Compound & Symmetry & System & Functional & Remark & Result & expt. \\
\hline
TaCu$_3$TeSe$_2$S & Cm & - & DFT (r2SCAN) & - & shear modulus 25 GPa; Young's modulus 63 GPa & - \\
Ir$_7$Fe & P4/mmm & - & DFT (r2SCAN) & - & maximum magnetic moment on an individual atom 3.26 Bohr magnetons; μ_0M_s 0.00 T; absolute spin polarisation at the Fermi level 0.00 %; min(E$_{non}$-FM) − E$_{FM}$ -86 meV per magnetic atom & - \\
UCoGe & Pnma & - & DFT (r2SCAN) & - & volume 17.6 Å^3/atom & - \\
Ga$_4$CdSb$_4$S & R3m & $\mathrm{Cd_{i}}$ & the study of a defect (r2SCAN+rVV10, against HSE06's band edges) & - & defect formation energy E$_f$ (E$_F$ at midgap, most favorable chemical potentials) 2.05 eV; interstitial formation energy at mid-gap (elemental reference) 2.05 eV & - \\
Sb4Se3S3 & P21/m & - & hybrid DFT (HSE06) & - & calculated smallest valence-to-conduction band separation at the same k-point 1.64 eV & Sb4Se3S3 (alloy, Pnma): band gap 1.33 eV (nanostructure, optical absorption) \\
In$_{16}$TaTi$_{47}$ & Cm & - & DFT (r2SCAN) & - & volume 18.3 Å^3/atom & - \\
K3Au3I8 & C2/c & - & r2SCAN+rVV10 & - & magnetization M 0.00 μB per atom & - \\
Zn$_3$MgS$_4$ & P-43m & $\mathrm{As_{S}}$ & r2SCAN, against HSE06's band edges & - & donor ionization energy 2.95 eV; energy of the defect's acceptor level (E$_{VBM}$ = 0) 1.52 eV; deepest defect level measured from the nearest band edge 1.52 eV & - \\
ilmenite cobalt titanate & - & (10-14) surface & DFT (r2SCAN) & - & E$_{surf}$ 0.98 J/m2 & - \\
Ca$_3$AsP$_2$ & P-62m & - & hybrid DFT (HSE06) & - & calculated smallest valence-to-conduction band separation at the same k-point 1.71 eV; calculated band gap including spin-orbit coupling 0.86 eV; volumetric mass density 2.85 g/cc; decomposition energy (negative if stable) 10 meV/atom & - \\
Sc$_3$PN & Cmcm & - & r2SCAN+rVV10 & - & volumetric mass density 3.82 g/cc; decomposition energy (negative if stable) 43 meV/atom; crystal binding energy relative to isolated atoms 5.79 eV atom⁻¹; density of states at the Fermi level 0.49 per eV per atom & - \\
Cd$_2$Ge$_2$As$_3$P & C2 & (101) surface & DFT (r2SCAN) & - & E$_{surf}$ 0.62 J/m2 & - \\
In$_2$CdBr$_4$ & Pbam & - & HSEsol & - & formation energy -0.81 eV atom⁻¹ & - \\
WZrSi & Pnma & (112) surface & DFT (r2SCAN) & - & E$_{surf}$ 2.50 J/m2 & - \\
Pb$_2$Rb$_2$Se$_3$ & I2$_1$3 & - & r2SCAN+rVV10 & - & volume 38.4 Å^3/atom & - \\
InAl3P4 & P-43m & Mg on In's site & the study of a defect (r2SCAN, against HSE06's band edges) & - & defect formation energy E$_f$ (E$_F$ at midgap, most favorable chemical potentials) 0.55 eV & - \\
Sb$_2$AsS$_2$ & C2/m & $\mathrm{Ni_{i}}$ & the study of a defect (r2SCAN+rVV10, against HSE06's band edges) & - & defect formation energy E$_f$ (E$_F$ at midgap, most favorable chemical potentials) 1.25 eV; interstitial formation energy at mid-gap (elemental reference) 0.47 eV & - \\
NiMnSi$_2$ & P2$_1$ & (100) surface, sites: 1 & RPA, on RPBE's structures & - & hydrogen adsorption energy in the random phase approximation -0.21 eV; oxygen adsorption energy in the random phase approximation -0.49 eV; RPA adsorption energy of H relative to that of O 0.28 eV & - \\
ScCaSb & P4/nmm & (001) surface & r2SCAN+rVV10 & - & vacuum work function 2.32 eV & - \\
ZnPtHf & Cmcm & (011) surface & DFT (r2SCAN) & - & vacuum work function 3.96 eV & - \\
CdRh$_{15}$Y$_{16}$ & Fm-3m & (331) surface & DFT (r2SCAN) & - & E$_{surf}$ 1.40 J/m2 & - \\
MnEu$_2$Si$_2$O$_7$ & P-42$_1$m & - & DFT (r2SCAN) & - & volumetric mass density 5.17 g/cc; decomposition energy (negative if stable) -15 meV/atom; crystal binding energy relative to isolated atoms 6.07 eV atom⁻¹ & - \\
monoclinic zinc diarsenide & - & - & hybrid DFT (HSE06) & - & formation energy -0.23 eV atom⁻¹ & formation enthalpy -73.61 kJ/mol (emf of a molten-salt cell) \\
CoTi$_{16}$C$_8$As$_7$ & Amm2 & - & DFT (r2SCAN) & - & volume 13.2 Å^3/atom & - \\
GaMo$_2$C MAX phase & P6$_3$/mmc & (10-10) surface & RPBE & - & adsorption energy of CO calculated with the RPBE functional -1.434 eV & - \\
MnRh16Pt7 & Cm & - & DFT (r2SCAN) & - & bulk modulus B$_0$ 268 GPa & - \\
Co2MnSn & Fm-3m & interstitial O & DFT (r2SCAN) & with a doubt in its output & binding energy of a single interstitial O atom 0.02 eV & - \\
Sr$_2$Ge$_3$ & Cmcm & - & DFT (r2SCAN) & - & volumetric mass density 4.77 g/cc; decomposition energy (negative if stable) 58 meV/atom; crystal binding energy relative to isolated atoms 3.62 eV atom⁻¹; density of states at the Fermi level 0.40 per eV per atom & - \\
NiPbSr$_3$O$_6$ & R-3c & (10-11) surface & DFT (r2SCAN) & - & E$_{surf}$ 0.84 J/m2 & - \\
CdPd$_2$Mn & I4/mmm & - & DFT (r2SCAN) & - & volumetric mass density 9.93 g/cc; decomposition energy (negative if stable) 34 meV/atom; crystal binding energy relative to isolated atoms 3.59 eV atom⁻¹; density of states at the Fermi level 0.19 per eV per atom & - \\
Au$_{17}$La$_2$ & R-3m & - & DFT (r2SCAN) & - & magnetization M 0.00 μB per atom & - \\
calcium molybdate & I4$_1$/amd & (100) surface & band alignment in G0W0 (on r2SCAN's bands) & - & ionization energy (G0W0) 9.45 eV; G0W0 electron affinity of the most stable surface 2.98 eV & - \\